Simulation summary

* lanthanum rhodium germanide (LaRhGe<sub>3</sub>) (#107): DFT (PBEsol) resistivity from phonons at 300 K (in the basal plane) 24.33 μΩ cm, resistivity from phonons at 300 K (along c) 22.86 μΩ cm, electron-phonon coupling constant λ 0.335, electrons' mean free path at 300 K 8.729 nm; vs experiment: electron–phonon coupling constant 0.34 (body-centred tetragonal, non-centrosymmetric, single crystal, by McMillan's formula, specific heat with McMillan inversion)